Simulation summary

Q: What does r²SCAN give for AgInI2 [I4/mcm] (+1% isotropic strain within the (110) plane)?
A: The computed band gap is 1.14 eV.

Q: What does CHGNet 0.3.0+D3(BJ) (machine-learned potential) give for SnSi3O8 [C2]?
A: The volume is 13.9 Å³/atom.

Task: estimate the AM05 result for Nb3WSi2 [C2].
Answer: volume 15.5 Å³/atom

Task: estimate the PET-OMat-S (machine-learned potential) result for rock-salt HfN [Fm-3m] (-1.6% biaxial strain in the (001) plane).
Answer: volume 11.4 Å³/atom
In the lab, unstrained HfN (Fm-3m) shows a volume of 11.53 Å³/atom (diffraction).